Calculated properties

| Compound | Symmetry | Case | Theory | Remark | Result | observed |
|---|---|---|---|---|---|---|
| Ti3Nb2Cr3N8 | Pm | - | GGA-PBEsol | - | lattice constant a 5.216 Å; length of lattice vector b 2.989 Å; unit-cell parameter c 9.685 Å; mass per unit volume 6.682 g/cm³; average nearest-neighbour interatomic distance 2.067 Å; angle between the a and c axes of the conventional cell 100.5 degrees | - |
| zinc-blende ZnS | - | - | r²SCAN | - | B0 77 GPa | bulk modulus = 77.1 GPa |
| Cl6 Ga1 Li1 Pd1 | P-31c, trigonal | - | r²SCAN | - | atomic volume 20.1 Å^3/atom | - |
| Mo1 S4 W1 | Pm, monoclinic | - | r2SCAN+rVV10 | - | electronic DOS in a window of about ±0.4 eV centered on the Fermi energy 0.282 states/eV per atom | - |
| Lu4 P1 Sb3 | Pm-3m, cubic | - | PBE+D4 | doubtful | speed of sound (longitudinal, polycrystalline) 3.964 km/s; transverse elastic wave velocity in the polycrystal 2.365 km/s; ΘD (elastic) 263.5 K | - |
| Hf1 Te2 | Fd-3m, cubic | - | r²SCAN | without LO-TO splitting | ω_max(Γ) 170 1/cm | - |
| CSi5 | P3m1 | - | PET-MAD-S 1.6 (machine-learned potential) | - | c44 60.76 GPa | - |
| rock-salt HfC | - | +1.5% biaxial strain in the (110) plane | GGA-PBE | - | electronic DOS in a window of about ±0.2 eV centered on the Fermi energy 0.142 states/eV per atom; elastic strain energy 8.537 meV atom⁻¹; average in-plane stress (tensile positive) 7.596 GPa | - |
| Al | Fm-3m | at 4 GPa | AM05 | - | electronic DOS in a window of about ±0.2 eV centered on the Fermi energy 0.377 states/eV per atom; mean magnitude of the group velocity on the Fermi surface 14.65 10⁵ m/s; Drude plasma energy ħω_p averaged over directions 12.34 eV; bulk resistivity × MFP, directional mean 5.039 10⁻¹⁶ Ω m² | Al (Fm-3m) at ambient pressure: plasma energy = 15 eV, product of resistivity and mean free path = 7.6 10⁻¹⁶ Ω m² (single crystal, by Fuchs' model, residual resistivity against thickness) |
| Cd1 Mg5 O6 | C2/m, monoclinic | - | MS2 | - | me* 0.33 m₀ | - |
| Ni1 Pd1 Te4 | P2/m, monoclinic | +3% biaxial strain in the (001) plane | vdW-DF-C09 | - | electronic DOS in a window of about ±0.2 eV centered on the Fermi energy 0.527 states/eV per atom; elastic strain energy 13.91 meV atom⁻¹; average in-plane stress (tensile positive) 2.852 GPa | - |
| Ga1 In2 O6 Sc1 | R3, rhombohedral | - | RPBE | doubtful | directionally averaged hole effective mass (harmonic mean) 1.727 m₀ | - |